crystal  space group  system  method  remark  result  measured
β-quartz GeO2  -  pressurized to 4 GPa  PBEsol  doubtful  hole mass (harmonic mean over directions) 3.402 m_e  -
Cd2SeTe  R3m  (0001)-plane biaxial strain: -1%  r2SCAN+rVV10  without LO-TO splitting  highest zone-center phonon 179 cm⁻¹  -
CuFeMn2Sb2  R3m  -  PBE  -  density 7.439 g/cm³; mean distance to the nearest neighbour 2.538 Å; lattice constant a 4.198 Å; lattice constant c 20.75 Å; mean distance from the Fe site to its 8 nearest neighbours 2.539 Å  -
HfN4Zr3  P4/mmm  (001)-plane biaxial strain: +2.4%  PBE  -  strain normal to the (001) plane -1.074 %  -
Sn2GeSiO8  Cmmm  -3% uniaxial strain along [010]  rigid-ion Morse (force field)  -  energy relative to the unstrained cell 15.12 meV/atom; uniaxial stress, positive in tension -16.25 GPa  -
face-centered cubic Rh  -  -  CHGNet 0.3.0 (machine-learned potential)  -  bulk modulus 226 GPa  bulk modulus = 270.4 GPa (measurement temperature between 1 and 300 K)
Os2RbSe6  Fd-3m  -  PBEsol  -  volume 27 Å³ per atom  -
B2PbSc2Se7  R32  -  PBE  -  volume 35 Å³ per atom  -
AlGaIn4N6  Cm  uniaxially strained by -3.6% along [100]  PBEsol  -  volume 14 Å³ per atom  -
TaW6  C2/m  (001)-plane biaxial strain: -2.4%  r2SCAN  -  volume 16 Å³ per atom  -
Mo2N3V  P63/mmc  -  revPBE  -  density of states within about 0.4 eV of the Fermi level 0.468 states/eV per atom  -
FeNi  R-3m  -  LAK  -  density of states within about 0.2 eV of the Fermi level 0.727 states/eV per atom; mean Fermi velocity 4.073 10⁵ m/s; spin polarisation near the Fermi level -66.83 %; largest spin moment on one atom 2.844 μB  FeNi (alloy, Fm-3m): ordered moment = 2.6 μB (for Fe, neutron diffuse scattering)